Crystal & Symmetry & Case & Method & Theoretical band-gap energy [eV] & measured \\
\hline
rhombohedral Al2AsIn2Sb3 & No. 160 & - & PBEsol & 0.0 & - \\
trigonal Al4BN6Sc & No. 156 & - & r2SCAN & 2.8 & - \\
rhombohedral bismuth oxide fluoride & No. 166 & - & mBJ & 4.4 & BiOF (P4/nmm): optical gap 3.67 eV (from a Tauc plot for an indirect gap, at an unstated temperature, by diffuse reflectance, on a powder) \\
HfSe8Sn2Zr & - & two-dimensional structure, uniaxial ΔL/L0 = +2.4% along the in-plane direction orthogonal to a shortest lattice vector & vdW-DF2 & 0.0 & - \\
monoclinic zinc tin trioxide & No. 12 & under uniaxial strain of +3% in the [001] direction & PW91 & 1.1 & ZnSnO3 (phase not stated): band gap 3.5 eV (1e+20 carriers per cm³) \\
rhombohedral Ge5N8Sn & No. 166 & +2% axial strain along [1-100] at fixed cross-section & HSE06@PBE & 1.9 & - \\
rhombohedral sodium hexafluoroarsenate(V) & - & - & PBE0 & 7.8 & - \\
rutile germanium oxide & - & +1% isotropic strain within the (001) plane & HSE06@PBE & 3.3 & unstrained GeO2 (rutile, P42/mnm): band gap 4.6 eV (single crystal, spectroscopic ellipsometry) \\
tetragonal AlLa2O6Sc & No. 87 & (001) biaxial strain, ε∥ = +3%, ε⊥ = 0 & rSCAN & 4.0 & - \\
BiSb3Se3Te3 & - & sheet & HSE06@PBE & 1.3 & - \\
m-hafnium dioxide & - & under uniaxial strain of +1% in the [010] direction & HSE06@PBE & 5.8 & unstrained HfO2 (monoclinic, P21/c): band gap 5.8 eV \\
Cd4HfSnO8 & P2/m & - & HSE06@PBE & 2.4 & - \\